DFT results

Experimentally, NdGa3(BO3)4 (R32) has a volume of 9.77 Å³/atom (diffraction). At the r2SCAN level, NdGa<sub>3</sub>(BO<sub>3</sub>)<sub>4</sub> in R32 shows an atomic volume of 9.8 A^3/atom.

According to r2SCAN, Ho3CrC3 in Cmcm has an atomic volume of 15.8 A^3/atom.

According to r2SCAN, yttrium nitride (Y<sub>4</sub>N<sub>3</sub>) in R-3m has an atomic volume of 17.4 A^3/atom.

At the r2SCAN level, lanthanum silver selenide (LaAgSe<sub>2</sub>) in P2<sub>1</sub>/c shows an atomic volume of 25.4 A^3/atom.